B2 MgLa in Pm-3m, cubic, under uniaxial strain of +2% in the [001] direction, other dimensions fixed
functional: PET-OMat-S (machine-learned potential)
remark: without LO-TO splitting
highest Γ-point phonon frequency: 187 cm⁻¹

marcasite FeS2 in Pnnm
functional: GGA-PBEsol
remark: without LO-TO splitting
highest Γ-point phonon frequency: 481 cm⁻¹
measured: highest zone-centre phonon 455 cm⁻¹ (Raman scattering)

rock-salt SrTe in Fm-3m, +1.6% biaxial strain in the (001) plane
functional: GGA-PBEsol
remark: without LO-TO splitting
highest Γ-point phonon frequency: 125 cm⁻¹

vacancy-ordered double perovskite Cs2WCl6 in Fm-3m, cubic
functional: GGA-PBEsol
remark: without LO-TO splitting
highest Γ-point phonon frequency: 341 cm⁻¹
measured: highest zone-centre phonon 345 cm⁻¹ (powder, Raman)

CsCl-type RhAl, using the RhGa cell parameters
functional: optB88-vdW
remark: without LO-TO splitting
highest Γ-point phonon frequency: 230 cm⁻¹

orthorhombic Al3P2As in Imm2, orthorhombic
functional: GGA-PBEsol
remark: without LO-TO splitting
highest Γ-point phonon frequency: 431 cm⁻¹

orthorhombic NiB in Cmcm, orthorhombic, +3% equibiaxial strain in (001)
functional: GGA-PBEsol
remark: without LO-TO splitting
highest Γ-point phonon frequency: 798 cm⁻¹

alpha-Sn in Fd-3m, cubic, -1.5% equibiaxial strain in (001)
functional: GGA-PBEsol
remark: without LO-TO splitting
highest Γ-point phonon frequency: 187 cm⁻¹
measured: Sn (alpha-Sn, diamond structure, Fd-3m): highest zone-centre phonon 197 cm⁻¹ (film, Raman spectroscopy)

cuprite Cu2O
functional: GGA-PBEsol
remark: without LO-TO splitting
highest Γ-point phonon frequency: 654 cm⁻¹
measured: highest zone-centre phonon 79 meV (Γ4- (Γ15-) mode)

AlBP2 in R3m, +1.6% uniaxial strain along [0001]
functional: optB88-vdW
remark: without LO-TO splitting
highest Γ-point phonon frequency: 674 cm⁻¹

β-brass (CuZn) in Pm-3m
functional: r²SCAN
remark: without LO-TO splitting
highest Γ-point phonon frequency: 208 cm⁻¹

rock-salt ZrC
functional: LDA
remark: without LO-TO splitting
highest Γ-point phonon frequency: 448 cm⁻¹
measured: zone-centre TO phonon 13 THz (zone-centre optical mode, TO and LO not distinguished)